Computed values

Q: What does DFT-LDA give for orthorhombic CS2 (Cmce) (remark: doubtful: it relaxed to a cell whose proportions differ from the given one's by over 8%)?
A: The hole effective mass m_h* harmonically averaged over directions is 0.976 m_e.

Task: estimate the DFT-LDA result for rhombohedral ordered Sn0.75Ge0.25Te (R3m) (remark: doubtful: the gap is so narrow that the bands may be crossed or inverted).
Answer: calculated direct band gap 0.091 eV

Task: estimate the r2SCAN+rVV10 result for Hf4Ni4BiSb3 (Amm2).
Answer: average volume per atom 20.9 Å³ per atom

Task: estimate the vdW-DF-cx result for rhombohedral GaAg2PtSc4 (R-3m).
Answer: average DOS within approximately ±0.2 eV of the Fermi level 0.797 states/eV per atom

Experimentally, PtCo (P4/mmm) has a net moment of 1.2 μB/atom.
Task: estimate the HSE result for L10 PtCo (P4/mmm) (remark: not the ground state).
Answer: total magnetic moment per atom 0.00 Bohr magnetons per atom

Q: What does HSE06+D3(BJ) give for triclinic C16H20S2 (P-1) (at 2 GPa)?
A: The calculated direct band gap is 3.214 eV.

Q: What does GAM give for Na2H4InO4Cl (P4/nmm)?
A: The average volume per atom is 13.9 Å³ per atom.

In the lab, unstrained Ni4W (I4/m) shows a volume of 11.67 Å³/atom (diffraction).
Task: estimate the r²SCAN result for tetragonal Ni4W (I4/m) (+1.2% uniaxial deformation along [110]).
Answer: average volume per atom 11.4 Å³ per atom

Q: What does TM give for IrTl2BiO8 (Cmmm) (remark: doubtful: it includes the strain energy of another functional's geometry)?
A: The ΔH_f is -0.78 eV atom⁻¹.

Task: estimate the GGA-PBEsol result for tetragonal PbGe3 (P-4m2) ((110) plane strained biaxially by +1%).
Answer: average DOS within approximately ±0.2 eV of the Fermi level 0.127 states/eV per atom, energy relative to the unstrained structure 1.270 meV atom⁻¹ and mean biaxial stress (tension positive) 0.757 GPa

Task: estimate the HISS result for Cu3Au-type InNi3.
Answer: average volume per atom 12.8 Å³ per atom

Q: What does rev-vdW-DF2 give for NbW3S7Se (P3m1)?
A: The average volume per atom is 18.6 Å³ per atom.